Calculations on ReRbF6 (R-3m) with GGA-PBEsol yield a formation enthalpy of -2.39 eV/atom.
Calculations on Sn2Cu5S7 (C2) (-1.2% biaxial strain in the (100) plane) with v2-sregTM yield a mean density of states in a window of roughly ±0.4 eV centred on EF of 0.379 states/eV per atom.
With r²SCAN, we obtain for Pb4Bi4Se5Te5 (Pm) a hole effective mass (harmonic mean over directions) of 0.272 m_e.
With LDA, we obtain for calcite-type InBO3 (uniaxially strained by -1% along [1-100]) (remark: doubtful) a hole effective mass (harmonic mean over directions) of 1.427 m_e.
Calculations on Hf3SSe3Te2 (Cm) (uniaxially strained by -2.25% along [010]) with LDA yield a mean density of states in a window of roughly ±0.2 eV centred on EF of 0.141 states/eV per atom.
With MS-PBEl, we obtain for ordered Ti1.5Zr0.5InC (P-3m1) a mean density of states in a window of roughly ±0.4 eV centred on EF of 0.355 states/eV per atom.
Calculations on Ni3ZnPtFe5 (P4mm) with GGA-PBEsol yield a mean density of states in a window of roughly ±0.2 eV centred on EF of 0.663 states/eV per atom, a spin polarization around the Fermi energy of -39.67 %, a maximum spin magnetic moment on a single atom of 2.655 μ_B, a magnetocrystalline anisotropy energy (MAE, easy axis positive) of 0.303 meV per atom, a MAE density (easy axis if positive) of 4.189 MJ/m³ and an orbital part of the moment on the most strongly magnetic element of 0.060 μ_B.
With LAK, we obtain for Ta3Hf3GeSi2 (P-62m) (remark: doubtful: it includes the strain energy of another functional's geometry) a formation enthalpy of -0.39 eV/atom.
Calculations on V2CaO6 (C2/m) ([010] axis strained by -1.5%, remaining dimensions unchanged) with MS0 (remark: doubtful) yield an electron effective mass of 6.94 m_e.
Calculations on SeO3 (Cmcm) (pressurized to 2 GPa) with LDA (remark: doubtful: it relaxed to a cell whose proportions differ from the given one's by over 8%) yield an electron effective mass of 0.52 m_e.
Calculations on AuAsS (Pca2_1) with rev-vdW-DF2 yield a formation enthalpy of -0.12 eV/atom.
With r2SCAN+rVV10, we obtain for Ti2SnSe6 (C2/m) a lattice parameter along the a axis of 16.43 angstrom, a cell length b of 3.657 angstrom, a c of 7.560 angstrom, a mass per unit volume of 5.218 g/cm³, a mean NN distance of 2.562 angstrom and a β angle of the conventional unit cell of 105.3 deg.
Calculations on TaAsP (P2/c) (+1.6% uniaxial strain along [010]) with r²SCAN yield a maximum first-shell bond length around phosphorus of 2.999 angstrom and a mean lateral strain ε_lat of -0.280 %.
With GGA-PBEsol, we obtain for GeCO4 (I-4) a GH of 37.88 GPa, a modulus of elasticity (Hill average) of 94.28 GPa, an elastic stiffness coefficient c11 of 119.4 GPa, an elastic stiffness coefficient c12 of 3.62 GPa and an elastic stiffness coefficient c13 of 54.05 GPa.
Calculations on PbLi2GeSe4 (I-42m) with AM05 yield a hole effective mass (harmonic mean over directions) of 0.515 m_e, a GH of 17.73 GPa, a modulus of elasticity (Hill average) of 46.33 GPa, an elastic stiffness coefficient c11 of 71.75 GPa and an elastic stiffness coefficient c12 of 26.81 GPa.
With GGA-PBEsol, we obtain for ScAl2Ga6 (P6/mmm) a formation enthalpy of -0.12 eV/atom.
Calculations on PbAgLa (P6_3mc) with HSE yield a mean density of states in a window of roughly ±0.2 eV centred on EF of 0.139 states/eV per atom, a GH of 37.61 GPa, a modulus of elasticity (Hill average) of 93.63 GPa, an elastic stiffness coefficient c11 of 119.4 GPa, an elastic stiffness coefficient c12 of 50.76 GPa and an elastic stiffness coefficient c13 of 33.78 GPa.
With rVV10, we obtain for As2SeOBr2 (Pm) a lowest ω_opt(Γ) (< 0 if imaginary) of -176.3 cm^-1.
With GGA-PBEsol, we obtain for InN (P6_3/mmc) a computed Eg of 0.00 eV. As measured, InN (wurtzite, P63mc) has a band gap of 0.7 eV (298 K, approximate).
With MVS, we obtain for Na3Ba3Sb2Bi (P-62m) (shear strain of +1.2% between the [11-20] and [0001] directions) a hole effective mass (harmonic mean over directions) of 0.346 m_e.
Calculations on SnAsS3 (R-3) with r2SCAN-L yield a hole effective mass (harmonic mean over directions) of 0.815 m_e.
With HSE06+D3(BJ), we obtain for CS2 (Pnma) (at 1.5 GPa) a computed Eg of 3.32 eV.
With HSE03, we obtain for Bi2Sb2Se3Te3 (R-3m) (R-3m order with 20% unlike pairs) a computed Eg of 0.30 eV.
With MACE-MPA-0 (machine-learned potential), we obtain for PbCo2Mn (Fm-3m) an average volume per atom of 14.5 Å3/atom.
With MACE-MPA-0 (machine-learned potential), we obtain for ULi4O5 (I4/m) a lowest ω_opt(Γ) (< 0 if imaginary) of 163.8 cm^-1.
With GFN1-xTB (tight binding), we obtain for BeTe (F-43m) (+4.5% shear strain between [110] and [001]) an elastic strain energy of 10.10 meV per atom and a shearing stress (τ) of 3.362 GPa.
Calculations on InAg4Sc5 (P4/mmm) (ε_biax = +2.25% in the (001) plane) with GGA-PBEsol yield a computed Eg of 0.00 eV.
With HSE06+D3, we obtain for AsOF (Cc) (pressurized to 4 GPa) a computed Eg of 5.38 eV.
With GGA-PBEsol, we obtain for CrV2Si6 (C222) ((100) biaxial strain, ε∥ = +3%, ε⊥ = 0) a mean density of states in a window of roughly ±0.2 eV centred on EF of 0.645 states/eV per atom, an elastic strain energy of 32.08 meV per atom and an average of the two in-plane principal stresses (tension taken as positive) of 13.14 GPa.
With r²SCAN, we obtain for Al2MgO4 (R3m) ([11-20] axis strained by -3.6%, remaining dimensions unchanged) a computed Eg (direct) of 5.762 eV.
Calculations on ordered SnS0.75Se0.25 (Amm2) (in the Pb4S3Se lattice) with HSE yield a computed Eg of 1.17 eV. When SnS0.75Se0.25 (alloy, orthorhombic, Pnma) is measured, the smallest direct gap is 1.2 eV (film, UV-Vis transmission).
Calculations on HfSc2PdCu2Zn3 (Amm2) with r²SCAN yield a mean density of states in a window of roughly ±0.2 eV centred on EF of 0.692 states/eV per atom.